* Au3Sn2Pb in R32: N12 calculated energy gap 0.00 eV
* manganese niobate in C2/m: TASK m_e* 1.37 m_e
* Ba2SnSbO6 in Fm-3m: vdW-DF-cx formation energy per atom -2.27 eV atom⁻¹
* ScFClI in R3m: rVV10 (remark: without LO-TO splitting) highest Γ-point phonon frequency 336 cm⁻¹
* YSc2Ga3N6 in P-3m1: rVV10 average volume per atom 11.4 Å³/atom
* TiSnS4 in I-4: B1WC calculated energy gap 1.97 eV
* tetragonal diplatinum silicide, -2% uniaxial strain along [001]: HSE06 hybrid DFT average volume per atom 15.2 Å³/atom [experimental value: unstrained Pt2Si (I4/mmm): volume = 15.49 Å³/atom (diffraction)]
* NbCo3Al2 in P4/mmm, at 10 GPa: r2SCAN meta-GGA average DOS within approximately ±0.2 eV of the Fermi level 0.431 states/eV per atom
* ScInN2 in R3m: r2SCAN meta-GGA average volume per atom 15.1 Å³/atom
* LiSr2AgO4 in P4/mmm, -3% uniaxial strain along [001]: rVV10 average volume per atom 13.9 Å³/atom
* Ag3PdNi in P2/m: DFT (PBEsol) average DOS within approximately ±0.2 eV of the Fermi level 0.582 states/eV per atom, maximum site-projected spin moment 0.156 μ_B
* GaGeSb in P-3m1: SevenNet-l3i5 (machine-learned potential) C44 16.36 GPa, Poisson's ratio from the Hill-averaged bulk and shear moduli 0.328, empirical Vickers hardness estimate 2.432 GPa, polycrystalline longitudinal sound velocity 3.432 km/s, isotropic aggregate V_S 1.738 km/s, θ_D from elastic constants 192.4 K
* NbN2F4 in P-1: HSE06+D3(BJ) average volume per atom 17.2 Å³/atom
* InAlPSb in R3m, -1.2% uniaxial strain along [1-100]: DFT (PBEsol) strain energy 0.630 meV/atom, uniaxial stress (tension positive) -0.767 GPa
* B2 MnPd in Pm-3m, -1% biaxial strain in the (110) plane: mBEEF (remark: not the ground state; doubtful) mean Fermi velocity ⟨v_F⟩ 5.493 10⁵ m/s
* FrCs3At4 in Im-3m: DFT (PBEsol) formation energy per atom -1.51 eV atom⁻¹
* TaW3Rh2 in Cmmm: r²SCAN+rVV10 average DOS within approximately ±0.2 eV of the Fermi level 0.534 states/eV per atom
* CuCoPd2As2 in P-4m2: AM05 calculated energy gap 0.00 eV
* CaAu5 in F-43m, on the lattice of SrAu5: HSE12s calculated energy gap 0.00 eV [experimental value: unstrained CaAu5 (AuBe5 type, F-43m): band gap = 0 eV (a metal, no gap)]
* Cu2TlAlS4 in I-42m: PET-OMAD-S (machine-learned potential) (remark: without LO-TO splitting) highest Γ-point phonon frequency 444 cm⁻¹
* ScAgCuSi in F-43m: r2SCAN meta-GGA ρ 6.531 g/cc, mean NN distance 2.723 Å, lattice parameter along the a axis 6.288 Å, average Si-site bond length (8 nearest neighbors) 2.723 Å
* Hf2NbIrO8 in Cmm2: DFT (PBEsol) softest optical mode frequency at q = 0 (negative if unstable) 59.39 cm⁻¹
* manganese thiochromite in P-1: vdW-DF2 maximum site-projected spin moment 3.718 μ_B [experimental value: MnCr2S4 (Fd-3m): ordered moment = 4.7 μB (powder, for Mn, 4.2 K, neutron diffraction)]
* HfPtAg in I4mm: HSE06 hybrid DFT average volume per atom 17.8 Å³/atom